Computed values

We ran optB88-vdW on α-NiS [P63/mmc] and found that its cell volume per atom is 13.5 A^3/atom. Experimentally, it has a volume of 13.71 Å³/atom (300 K, diffraction).

We ran PBEsol on Pb₂ZrNbO₆ [No. 123] and found that its cell volume per atom is 13.7 A^3/atom.

We ran PBEsol on Sn₂GeSiO₈ [No. 82] (biaxial ε∥ = +1.5%, (100) plane) and found that its cell volume per atom is 10.2 A^3/atom.

We ran PBEsol on GaInY₂N₄ [No. 10] and found that its cell volume per atom is 12.6 A^3/atom.

We ran MACE-MPA-0 (machine-learned potential) on Cs₅Sr₂As₃ [No. 139] and found that its cell volume per atom is 42.3 A^3/atom.

When In₂GaAlN₄ [No. 82] is calculated with GFN1-xTB (tight binding), the cell volume per atom is 14.7 A^3/atom.

When W2SSe3 [P-3m1] is calculated with optB88-vdW, the cell volume per atom is 20.6 A^3/atom.

When Ge₇Si₅ [No. 156] is calculated with GFN1-xTB (tight binding), the cell volume per atom is 23.3 A^3/atom.

We ran PBEsol on TiTaAlC [No. 186] and found that its cell volume per atom is 13.8 A^3/atom.

When B1 lutetium monosulfide is calculated with PBE, the cell volume per atom is 19.4 A^3/atom. Experimentally, it has a volume of 19.21 Å³/atom (diffraction).

We ran PET-OMAD-S (machine-learned potential) on Ga₄N₃P [No. 215] and found that its cell volume per atom is 13.3 A^3/atom.

We ran PBEsol on Li₂BaSrCl₆ [No. 123] and found that its cell volume per atom is 21.5 A^3/atom.

We ran GFN1-xTB (tight binding) on ZrSi2N4 [Pm] (-3.6% uniaxial strain along [010]) and found that its cell volume per atom is 12.5 A^3/atom.

When MgZnSn2O6 [R3] is calculated with rigid-ion Morse (force field), the cell volume per atom is 11.3 A^3/atom.

When wurtzite lithium bromide is calculated with PBEsol, the cell volume per atom is 24.5 A^3/atom. In the lab, LiBr (Fm-3m) shows a volume of 20.81 Å³/atom (diffraction).

When HfSn2 [P6222] (-1.2% biaxial strain in the (0001) plane) is calculated with r2SCAN+SOC, the cell volume per atom is 21.8 A^3/atom.

We ran GFN1-xTB (tight binding) on SnSi2Ge3 [P3m1] (+0.8% uniaxial strain along [1-100]) and found that its cell volume per atom is 24.8 A^3/atom.

We ran PBE on NiAs-type titanium monotelluride and found that its cell volume per atom is 21.2 A^3/atom. When TiTe (P63/mmc) is measured, the volume is 20.34 Å³/atom (diffraction).

When Ti₂CN [No. 123] (-1.6% [100] uniaxial strain) is calculated with PET-MAD-S 1.6 (machine-learned potential), the cell volume per atom is 9.8 A^3/atom.

When rock-salt zirconium nitride [No. 225] is calculated with PBE, the cell volume per atom is 12.1 A^3/atom. Experiment gives it a volume of 11.99 Å³/atom (diffraction).

We ran RPBE on Ba2OI2 [Cmmm] and found that its cell volume per atom is 37.9 A^3/atom.

We ran PET-OMat-S (machine-learned potential) on ordered Sn₀.₅Ge₀.₂₅Si₀.₂₅ [No. 12] and found that its cell volume per atom is 28.5 A^3/atom.

When InAlSb2 [P-4m2] (-1% biaxial strain in the (110) plane) is calculated with revTPSS, the cell volume per atom is 31.8 A^3/atom.

When spinel zinc gallate (+1% [111] uniaxial strain) is calculated with GFN1-xTB (tight binding), the cell volume per atom is 11.7 A^3/atom.

We ran PBE on ordered Ge₀.₂₅Si₀.₇₅O₂ [No. 5] and found that its cell volume per atom is 13.9 A^3/atom.

When WMoS₃Se [No. 156] (biaxial ε∥ = +2%, (0001) plane) is calculated with MACE-MPA-0+D3(BJ) (machine-learned potential), the cell volume per atom is 19.0 A^3/atom.

We ran LDA on α-cristobalite GeO2 [P41212] (+2.4% biaxial strain in the (001) plane) and found that its cell volume per atom is 14.2 A^3/atom. When unstrained GeO2 (P42/mnm) is measured, the volume is 9.26 Å³/atom (diffraction).

We ran PBEsol on VNbO₄ [No. 119] (antiferromagnetic order between adjacent (101) planes) and found that its cell volume per atom is 11.8 A^3/atom.

When Sc₂Sb₂Te₃ [No. 166] is calculated with LDA, the cell volume per atom is 28.0 A^3/atom.

We ran MACE-MPA-0 (machine-learned potential) on CrMoN2 [Pmm2] and found that its cell volume per atom is 9.1 A^3/atom.

When wurtzite InN [P63mc] (+0.75% uniaxial strain along [1-100]) is calculated with LDA, the cell volume per atom is 15.3 A^3/atom. In experiments on unstrained InN (P63mc), the volume is 15.39 Å³/atom (diffraction).

We ran PBE on Ni₈PI [No. 81] and found that its cell volume per atom is 12.6 A^3/atom.